{"formula": "ordered In0.75Al0.25N", "sg": "P3m1", "case": "(11-20)-oriented surface, 5.1 Å thick layer", "xc": "PBEsol", "CBM depth below vacuum [eV]": 4.73}
{"formula": "zinc-blende CdO", "case": "(110)-oriented surface, 10.9 Å thick layer", "xc": "RPBE+D3", "CBM depth below vacuum [eV]": 5.03}
{"formula": "LuNaO2", "sg": "I4_1/amd", "case": "(001)-oriented surface, 5.0 Å thick layer", "xc": "PBE", "remark": "doubtful", "mean nearest-neighbor separation [Å]": 2.171, "closest atom–atom distance [Å]": 2.080}
{"formula": "BFe", "sg": "Pnma", "case": "(001)-oriented surface, 5.9 Å thick layer", "xc": "PBEsol", "electronic DOS in a window of about ±0.2 eV centered on the Fermi energy [states/eV per atom]": 0.606, "electron spin polarization in an energy window around E_F [%]": -51.65, "largest on-site spin moment [Bohr magnetons]": 1.896}
{"formula": "C3N3Nb3Ta2W", "sg": "P31m", "xc": "PET-OMat-S (machine-learned potential)", "ΔH_f [eV/atom]": -0.70}
{"formula": "Ga5InN6", "sg": "P3m1", "case": "O replacing N (site 1 of 6), substitution level 1/18", "xc": "WC", "remark": "doubtful: it includes the strain energy of another functional's geometry", "energy of substitution [eV]": -0.76}
{"formula": "Au3In", "sg": "Pmmn", "case": "(100) surface, 9.4 Å film", "xc": "PBEsol", "electronic DOS in a window of about ±0.2 eV centered on the Fermi energy [states/eV per atom]": 0.424}
{"formula": "HSi", "sg": "P-3m1", "case": "2D sheet, 1L", "xc": "rev-vdW-DF2", "ionisation energy [eV]": 5.30}
{"formula": "Sr", "sg": "Im-3m", "case": "(311) surface, 8.0 Å film", "experiment": "Sr (Fm-3m): work function = 2.74 eV (approximate, photoelectric threshold)", "xc": "AM05", "E_vac − E_F [eV]": 0.93}
{"formula": "SiGe", "sg": "P-6m2", "xc": "PBE", "remark": "doubtful: it includes the strain energy of another functional's geometry", "ΔH_f [eV/atom]": 0.04}
{"formula": "HfPtS4", "case": "2D sheet", "xc": "PBE", "ionisation energy [eV]": 6.14}
{"formula": "ordered PdSi0.5Ge0.5", "sg": "Pmc2_1", "case": "(010)-oriented surface, 12.3 Å thick layer", "xc": "PBEsol", "γ_surf [J/m²]": 1.76}
{"formula": "B1 CTa", "case": "(001)-oriented surface, 4.5 Å thick layer", "experiment": "work function = 4.3 eV ((001) face, experiment quoted from Aizawa)", "xc": "PBE", "E_vac − E_F [eV]": 3.25}
{"formula": "B2FeNi", "sg": "Amm2", "xc": "PBEsol", "lattice parameter a [Å]": 2.991, "b-axis lattice constant [Å]": 2.855, "cell parameter along the c axis [Å]": 7.272}
{"formula": "Ag3CuMg2", "sg": "R-3m", "xc": "WC", "remark": "doubtful: the cell and its end members may not have kept one structure", "enthalpy of mixing ΔH_mix from the Fd-3m end members MgCu2 and MgAg2 [meV/atom]": 22.74}
{"formula": "ordered In0.25Al0.25Ga0.5P", "sg": "Cm", "xc": "WC", "effective mass of electrons [m_e]": 0.22}
{"formula": "ordered Sn0.25Si0.75", "sg": "P3m1", "xc": "PET-OMAD-S (machine-learned potential)", "ΔH_f [eV/atom]": 0.13}
{"formula": "Si2Sn", "sg": "P-3m1", "case": "(11-20)-oriented surface, 8.3-Å-thick slab passivated with hydrogen", "xc": "HSE06", "CBM depth below vacuum [eV]": 3.27}
{"formula": "4H-SnS2", "sg": "P63mc", "case": "sheet, 2 layers", "experiment": "SnS2 (P-3m1): ionisation energy = 6.44 eV (single crystal, 300 K, slight surface contamination, possible band bending, XPS)", "xc": "PBE0@PBE", "ionisation energy [eV]": 7.64}
{"formula": "Si5Sn", "sg": "Imm2", "case": "(010)-oriented surface, 17.8-Å-thick slab passivated with hydrogen", "xc": "HSE06@PBE", "CBM depth below vacuum [eV]": 3.45}
{"formula": "B2InN3", "sg": "R-3c", "case": "2D sheet, 3-layer-thick film", "xc": "rev-vdW-DF2", "CBM depth below vacuum [eV]": 3.54}
{"formula": "Se4Ta3", "sg": "C2/m", "xc": "PBE", "density ρ [g/cm³]": 10.22, "mean nearest-neighbor separation [Å]": 2.611, "lattice parameter a [Å]": 14.20, "b-axis lattice constant [Å]": 3.369, "cell parameter along the c axis [Å]": 6.390, "lattice angle β of the conventional cell [degrees]": 114.1}
{"formula": "Fe", "sg": "Fm-3m", "case": "(111) surface, 5.9 Å film", "xc": "PBEsol", "remark": "doubtful", "electronic DOS in a window of about ±0.2 eV centered on the Fermi energy [states/eV per atom]": 1.656}
{"formula": "beta-Ga2O3", "sg": "C2/m", "experiment": "smallest direct gap = 4.9 eV (β, ARPES)", "xc": "PBEsol", "calculated direct band gap [eV]": 1.940}
{"formula": "Cu2O", "sg": "Pn-3m", "case": "neutral F in an interstitial position, O-rich case, periodic cell with 24 atoms", "xc": "PBE", "remark": "doubtful: it includes the strain energy of another functional's geometry", "formation energy [eV]": -1.50}
{"formula": "wurtzite SZn", "sg": "P6_3mc", "case": "(10-10)-oriented surface, 16.4 Å thick layer", "experiment": "bulk SZn (2H, P63mc): band gap = 3.91 eV (2 K, gap at Gamma)", "xc": "HSE06@PBE", "calculated band gap [eV]": 3.48}
{"formula": "As4Ga3In3Sb2", "sg": "Cm", "case": "(010)-oriented surface, 12.8 Å thick layer", "xc": "PBEsol0", "ionisation energy [eV]": 5.27}
{"formula": "Ni", "sg": "Fm-3m", "experiment": "ordered moment = 0.6 μB (fcc, for Ni, 0 K, neutron diffraction)", "xc": "LDA", "electronic DOS in a window of about ±0.2 eV centered on the Fermi energy [states/eV per atom]": 1.776, "average v_F [10⁵ m/s]": 2.721, "electron spin polarization in an energy window around E_F [%]": -79.71, "largest on-site spin moment [Bohr magnetons]": 0.643}
{"formula": "alpha-PbO2-type SnO2", "sg": "Pbcn", "experiment": "SnO2 (P42/mnm): volume = 11.92 Å³/atom (diffraction)", "xc": "rigid-ion Morse (force field)", "cell volume per atom [Å³ per atom]": 11.8}
{"formula": "AsFeSn", "sg": "Pmn2_1", "case": "(100)-oriented surface, 4.5 Å thick layer", "xc": "PBEsol", "remark": "doubtful", "E_vac − E_F [eV]": 4.40}
{"formula": "MoSi2-type CuHf2", "case": "(100)-oriented surface, 4.7 Å thick layer", "xc": "PBEsol", "electronic DOS in a window of about ±0.2 eV centered on the Fermi energy [states/eV per atom]": 1.486}
{"formula": "In", "sg": "I4/mmm", "case": "(101) surface, 13.5 Å film", "xc": "PBE", "remark": "doubtful", "electronic DOS in a window of about ±0.2 eV centered on the Fermi energy [states/eV per atom]": 0.459}